{"formula": "rhombohedral zirconium nickel silicide (ZrNiSi4)", "sg": "#166", "xc": "PET-OMat-S (machine-learned potential)", "bulk modulus B [GPa]": 121}
{"formula": "monoclinic SnSiO3", "sg": "#8", "xc": "SevenNet-l3i5 (machine-learned potential)", "bulk modulus B [GPa]": 42}
{"formula": "tetragonal La2SbF2Cl", "sg": "#99", "case": "constrained to the La2AsF2Cl lattice", "xc": "DFT-PBE", "bulk modulus B [GPa]": 88}
{"formula": "orthorhombic tantalum nickel silicide (TaNiSi2)", "sg": "#31", "xc": "PET-OMat-S (machine-learned potential)", "bulk modulus B [GPa]": 179}
{"formula": "hexagonal tungsten tin selenide (WSnSe4)", "sg": "#187", "xc": "rev-vdW-DF2", "bulk modulus B [GPa]": 38}
{"formula": "hexagonal Nb4TaCN4", "sg": "#187", "xc": "PET-OMAD-S (machine-learned potential)", "bulk modulus B [GPa]": 293}
{"formula": "cubic Zr-Ir-Ag compound ZrIr4Ag", "sg": "#216", "xc": "SevenNet-l3i5 (machine-learned potential)", "bulk modulus B [GPa]": 233}
{"formula": "cubic lead ruthenium oxide (PbRuO3)", "sg": "#221", "xc": "DFT-PBE", "bulk modulus B [GPa]": 162, "measured": "PbRuO3 (orthorhombic perovskite Pbnm, Pnma): bulk modulus 189.8 GPa (powder, 300 K, synchrotron XRD in diamond anvil cell)"}